Calculated properties

Measurements on unstrained BaS3 (P-421m) find a = 6.871, c = 4.168 Å (single crystal, X-ray diffraction) and a density of 3.94 g/cm³ (single crystal, X-ray density, X-ray diffraction). BaS3 (space group P-421m) (+1% biaxial strain in the (001) plane) was studied in hybrid DFT (HSE06), where its unit-cell edge length a equals 6.969 angstrom, its lattice constant c equals 4.182 angstrom, its ρ equals 3.819 g cm⁻³, its mean NN distance equals 2.355 angstrom, its shortest bond length from S to its first coordination sphere equals 2.059 angstrom and its distance from S to its farthest first-shell neighbor equals 2.059 angstrom.

Measurements on TiO2 (anatase, I41/amd) find a band gap of 3.2 eV (bulk). Within hybrid DFT (HSE06), titanium(IV) oxide (space group C2/m) is found to have a computed band gap of 4.0 eV.

Within PET-OMAD-S (machine-learned potential), Au5Sn (space group R32) (at p = 20 GPa) is found to have a lowest zone-centre optic mode frequency (negative when imaginary) of 52.41 cm-1.

Within DFT-PBEsol, ordered Hf0.5Ti2.5In (space group Cmmm) is found to have an average volume per atom of 18 Å³/atom.

Nb5Mo3 (space group P4/mmm) (at 3 GPa) was studied in PET-OMat-S (machine-learned potential), where its average volume per atom equals 17 Å³/atom.

Within r²SCAN+rVV10, FePd2Cu (space group P4/mmm) (+0.75% uniaxial strain along [001]) is found to have a net spin moment of 0.9 μB/atom.

RbAgSiF6 (space group P312) was studied in PET-MAD-S 1.6 (machine-learned potential), where its bulk modulus B equals 28 GPa.

Experiment gives AuSn2 (Pbca) a volume of 23.72 Å³/atom (diffraction). AuSn2 (space group C2/m) was studied in hybrid DFT (HSE06), where its average volume per atom equals 24 Å³/atom.

Experiment gives unstrained TiCu2Al (Fm-3m) a volume of 13.66 Å³/atom (diffraction). Within HISS, Heusler TiCu2Al ((001) biaxial strain, ε = -1.6%) is found to have an average volume per atom of 13 Å³/atom.

Within PET-OMat-S (machine-learned potential), LiBaInBi2 (space group I-4m2) is found to have a bulk modulus B of 31 GPa.

CuAl7 (space group Fmmm) (on the lattice of AgAl7) was studied in DFT-PBEsol, where its computed band gap equals 0.0 eV.

When InSe (P63/mmc) is measured, the band gap is 1.34 eV (as the energy of the lowest free exciton, at 17 K, by optical absorption, on a single crystal). Within RS-DDH, beta-InSe (space group P63/mmc) (+0.5% uniaxial strain along [11-20]) is found to have a computed band gap of 1.2 eV.

Ca2HfZrSbP3 (space group Pm) was studied in DFT-PBEsol (remark: without LO-TO splitting), where its highest phonon wavenumber at q = 0 (without LO–TO splitting) equals 319 cm-1.

Within OFR2, TaMoS3Te (space group P3m1) (-1% biaxial strain in the (0001) plane) (remark: doubtful: the run may have ended in a false, metastable or unconverged electronic or spin state) is found to have a density of states within about 0.2 eV of the Fermi energy of 0.811 states/eV per atom and a maximum site-projected spin moment of 0.008 μ_B.

Within hybrid DFT (HSE06), In2Ga2P2SbAs (space group P2) is found to have an average volume per atom of 26 Å³/atom.

Within PET-OMat-S (machine-learned potential), beryllium telluride (space group F-43m) (-2.25% [110] uniaxial strain) is found to have an energy relative to the unstrained structure of 3.986 meV atom⁻¹ and a σ (uniaxial, tension positive) of -2.473 GPa.

Within PBEsol+DMFT, RuPt (space group P4/nmm) is found to have a max. long-lived d moment (PM state) of 0.133 μ_B, a largest instantaneous d-shell magnetic moment of 1.595 μ_B and a quasiparticle mass enhancement 1/Z of 1.128.

Within DFT-PBEsol, RhPS (space group P2_13) is found to have a computed smallest valence-to-conduction band gap at the same k-point of 1.732 eV.

CuNi2Sn (space group P4/mmm) was studied in vdW-DF-cx (remark: doubtful: it includes the strain energy of another functional's geometry), where its mixing energy relative to Ni3Sn and Cu3Sn in the Pm-3m structure equals -9.048 meV atom⁻¹.

Within MACE-MPA-0 (machine-learned potential), Ag6Ga (space group C2/m) is found to have a formation energy per atom of 0.0 eV per atom.

Within DFT (r2SCAN), SnPbAuCl7 (space group P1) is found to have a formation energy per atom of -1.0 eV per atom.

Pd2AuIn (space group P4/mmm) was studied in RPA@r²SCAN, where its formation energy per atom equals -0.5 eV per atom.

Within rev-vdW-DF2, Sn3Ge3S2Se2Te2 (space group Cm) is found to have a formation energy per atom of -0.3 eV per atom.

Within MACE-MPA-0 (machine-learned potential), RbCrF6 (space group R-3) (remark: doubtful) is found to have an average volume per atom of 19 Å³/atom.

Within DFT (r2SCAN), Ca2Rh3Al (space group R-3m) is found to have a unit-cell edge length a of 5.552 angstrom, a lattice constant c of 11.96 angstrom, a ρ of 6.486 g cm⁻³ and a mean NN distance of 2.686 angstrom.

Y4ZnGe3 (space group P4/mmm) was studied in rSCAN (remark: doubtful: it includes the strain energy of another functional's geometry), where its formation energy per atom equals -0.6 eV per atom.

Within r²SCAN-L, Ba2SnS4 (space group Ama2) is found to have a formation energy per atom of -1.6 eV per atom.

Sc3SiSe2 (space group Immm) was studied in WC, where its density of states within about 0.4 eV of the Fermi energy equals 0.377 states/eV per atom.

titanium orthosilicate (space group P2/c) was studied in WC (remark: doubtful: it includes the strain energy of another functional's geometry), where its formation energy per atom equals -2.9 eV per atom.

Within DFT-PBEsol, ZnZr2Sn (space group I4/mmm) is found to have a lowest zone-centre optic mode frequency (negative when imaginary) of 130.6 cm-1, an e-ph resistivity at 300 K (I ∥ ab) of 18.27 μΩ-cm, a c-axis resistivity due to electron-phonon scattering at 300 K of 55.70 μΩ-cm, a λep of 0.427 and a 300 K electron mean free path of 6.231 nm.

TiNiAl2 (space group Cmcm) was studied in DFT-PBEsol (remark: without LO-TO splitting), where its highest phonon wavenumber at q = 0 (without LO–TO splitting) equals 416 cm-1.

IrAl2 (space group P-62m) was studied in LAK, where its average volume per atom equals 15 Å³/atom.